DFT results

Q: What does vdW-DF3-opt1 give for Cu2ScAlSe4 (space group I-42m) (+1.5% biaxial strain in the (001) plane)?
A: The theoretical bandgap energy is 1.1 eV.

Q: What does SG4 give for SnCd4Se5 (space group I-4) (+2% biaxial strain in the (001) plane)?
A: The theoretical bandgap energy is 1.3 eV.

Q: What does DFT-LDA give for CdPb5S2Se4 (space group P1)?
A: The theoretical bandgap energy is 0.5 eV.

Task: estimate the r2SCAN+SOC result for TiMo3 (space group Fm-3m).
Answer: theoretical bandgap energy 0.0 eV

Task: estimate the HSE06 hybrid DFT result for MgScZnSn (space group F-43m).
Answer: theoretical bandgap energy 0.0 eV

Task: estimate the TASK result for LiAuH2 (space group R-3m).
Answer: theoretical bandgap energy 1.4 eV

Task: estimate the HSE06 hybrid DFT result for MgZn2Se2Te (space group Cmc21).
Answer: theoretical bandgap energy 2.1 eV

Task: estimate the GGA-PBEsol result for MgLaCuP2 (space group P3m1) (fixed MgYCuP2 cell).
Answer: theoretical bandgap energy 0.3 eV

Q: What does GGA-PBEsol give for Si3C2 (space group Cm) (biaxially strained by -0.8% in the (001) plane)?
A: The theoretical bandgap energy is 0.0 eV.

Q: What does HSE06 hybrid DFT give for SnPb5S6 (space group P-31m)?
A: The theoretical bandgap energy is 0.0 eV.

Task: estimate the r2SCAN meta-GGA result for Mg2NH (space group R-3m).
Answer: theoretical bandgap energy 2.6 eV

Task: estimate the HSE06 hybrid DFT result for ordered Ge0.5Si0.5O2 (space group I41md).
Answer: theoretical bandgap energy 5.3 eV

Task: estimate the HSE06 hybrid DFT result for In3Al2N2P3 (space group R3m) (+2.4% strain along the [1-100] axis, no transverse cell relaxation).
Answer: theoretical bandgap energy 0.0 eV

Q: What does HSE06 hybrid DFT give for Cd2HgSTe2 (space group I-4m2)?
A: The theoretical bandgap energy is 0.8 eV.

Q: What does rSCAN give for Rh3Al5 (space group P-6m2)?
A: The theoretical bandgap energy is 0.0 eV.

Task: estimate the HSE06 hybrid DFT result for Mg2Zr2Ag (space group I4/mmm).
Answer: theoretical bandgap energy 0.0 eV

As measured, unstrained Nb2O5 (amorphous) has a band gap of 3.4 eV.
Task: estimate the HISS result for R-niobium pentoxide (space group C2/m) (-1% strain applied along the [001] axis).
Answer: theoretical bandgap energy 4.4 eV

In experiments on unstrained TeO3 (R-3c), the band gap is 3.1 eV (reanalysis of a published diffuse reflectance spectrum).
Task: estimate the HSE06 hybrid DFT result for TeO3 (tellurium trioxide) (space group R-3c) (biaxially strained by -1.2% in the (0001) plane).
Answer: theoretical bandgap energy 3.0 eV

Task: estimate the GGA-PBEsol result for ordered Ga0.25Al0.75P0.75Sb0.25 (space group Pmm2).
Answer: theoretical bandgap energy 0.7 eV

Q: What does DD-PBE0 give for NbVO5 (space group Ama2) (biaxially strained by +1.2% in the (001) plane)?
A: The theoretical bandgap energy is 4.6 eV.

Task: estimate the HSE06 hybrid DFT result for AlGa2BSb3As (space group Pm).
Answer: theoretical bandgap energy 0.3 eV

Q: What does HSEsol+SOC give for InSnSb (space group P3m1) (-1.5% strain applied along the [0001] axis)?
A: The theoretical bandgap energy is 0.0 eV.

Task: estimate the TPSSh result for Sr3GeO5 (space group P-43m).
Answer: theoretical bandgap energy 3.5 eV

Task: estimate the DFT-LDA result for CsNaPdH2 (space group I4mm) (biaxially strained by -1.5% in the (001) plane).
Answer: theoretical bandgap energy 0.3 eV

Q: What does r2SCAN meta-GGA give for Ba2Cd2Au4ZnAg (space group C222)?
A: The theoretical bandgap energy is 0.0 eV.

Experiment gives KHgSb (P63/mmc) a band gap of 0.2 eV (roughly, an indirect gap, at 10 K, by angle-resolved photoemission, on a single crystal).
Task: estimate the revPBE0 result for KHgSb (space group P63/mmc) (remark: doubtful).
Answer: theoretical bandgap energy 0.2 eV

Task: estimate the HSE06 hybrid DFT result for HfMoSi2C4 (space group P3m1) (biaxially strained by +2% in the (0001) plane).
Answer: theoretical bandgap energy 0.0 eV

Task: estimate the PBEsol+SOC result for MnAs2 (space group Pnnm).
Answer: theoretical bandgap energy 0.0 eV

Q: What does r2SCAN meta-GGA give for L12 Pt3Sn (space group Pm-3m) (-0.5% biaxial strain in the (111) plane)?
A: The theoretical bandgap energy is 0.0 eV.

In experiments on unstrained TaSi2 (P6222), the band gap is 0 eV (a metal, no gap).
Task: estimate the OFR2 result for TaSi2 (space group Cmcm) (on the lattice of HfSi2).
Answer: theoretical bandgap energy 0.0 eV

Q: What does rMS-RPBEl give for YScPdZn (space group Amm2)?
A: The theoretical bandgap energy is 0.0 eV.

Q: What does HSE06 hybrid DFT give for ordered AlAs0.75Sb0.25 (space group Amm2)?
A: The theoretical bandgap energy is 1.5 eV.